Ac2Lu4O8IBr in I4/mmm
functional: TASK
calculated smallest direct gap: 3.633 eV

BeAg2SiS4 in P1
functional: HSE06 hybrid DFT
volume: 19 Å3/atom

Cu2MgSiSSe3 in Cm
functional: LC-ωPBE
remark: doubtful: the result may have an error that comes from the set-up or the analysis
photon energy at which the absorption coefficient reaches 10 μm⁻¹: 7.247 eV

Nb2VMo in P4/mmm
functional: HSE06 hybrid DFT
heat of formation: 0.0 eV per atom

CuSnBi in R-3m, under an applied pressure of 1.5 GPa
functional: GGA-PBEsol
remark: doubtful
electronic density of states near the Fermi level (within about 0.2 eV): 0.371 states/eV per atom

MgHgS2 in P3m1
functional: GGA-PBEsol
elastic Debye temperature θD: 208.8 K

Fe3B in Pnma, ε = +1.5% along [001], all other strain components zero
functional: HSE06 hybrid DFT
electronic density of states near the Fermi level (within about 0.4 eV): 0.324 states/eV per atom
spin polarization near EF: -30.00 %
largest on-site spin moment: 3.077 μ_B

MgHg2STe2 in Cm, under an applied pressure of 0.5 GPa
functional: HSE06 hybrid DFT
calculated electronic band gap: 0.9 eV

Sr2FeCrSe6 in Fm-3m, at 2 GPa
functional: GGA-PBEsol
electronic density of states near the Fermi level (within about 0.2 eV): 0.909 states/eV per atom
spin polarization near EF: 14.09 %
largest on-site spin moment: 2.721 μ_B

Co4ZnGa3 in R-3m
functional: PBEsol+DMFT
calculated electronic band gap: 0.0 eV

3R-MoSe2 in R3m
functional: GFN1-xTB (tight binding)
remark: doubtful: it relaxed to a cell whose proportions differ from the given one's by over 8%
volume: 20 Å3/atom

KBaBi in F-43m
functional: CAM-B3LYP
B0: 19 GPa

Cu3P in Pm-3m
functional: MACE-MPA-0 (machine-learned potential)
heat of formation: 0.2 eV per atom
measured: Cu3P (P63cm): formation enthalpy -32 kcal/mol

LiNi2Al in P4/mmm
functional: r2SCAN meta-GGA
density ρ: 5.616 g/cm³
average nearest-neighbor distance: 2.440 Å
length of lattice vector a: 2.835 Å
⟨d⟩ from the Li site to its 14 NNs: 2.601 Å

C7H6ClNO2 in P-1, under an applied pressure of 3 GPa
functional: rVV10
volume: 9 Å3/atom
measured: C7H6ClNO2 (P-1) at ambient pressure: volume 10.99 Å³/atom (293 K, diffraction)

SrCdH4F8 in F222
functional: HSE06 hybrid DFT
heat of formation: -2.3 eV per atom

NbRh in Pmma
functional: PET-OMAD-S (machine-learned potential)
B0: 215 GPa

Ba2LuRuO6 in Fm-3m, started as R-3
functional: r2SCAN meta-GGA
remark: not the ground state
largest on-site spin moment: 2.037 μ_B
total energy with respect to the Fm-3m structure: 0.00 meV per atom
measured: ordered moment 2.43 μB (for Ru, with the magnetic form factor of Zr⁺, at 5 K, by neutron diffraction, on a powder)

GdCuOSe in P4/nmm
functional: HSE06 hybrid DFT
heat of formation: -2.1 eV per atom

Ti8Rh in I4/mmm
functional: HSE06 hybrid DFT
heat of formation: -0.1 eV per atom

Sr2Ni3Sb4 in P-4m2
functional: PET-OMat-S (machine-learned potential)
volume: 23 Å3/atom

MgHgZnTe3 in Imm2
functional: DD-r2SCANH
calculated electronic band gap: 1.6 eV

Ba2LaTaO6 in P21/c
functional: GGA-PBEsol
conduction-band effective mass: 0.73 mₑ

PbMn4Se2Te3 in I-4m2, at the lattice parameters of PbCd4Se2Te3
functional: HSE06 hybrid DFT
largest on-site spin moment: 4.582 μ_B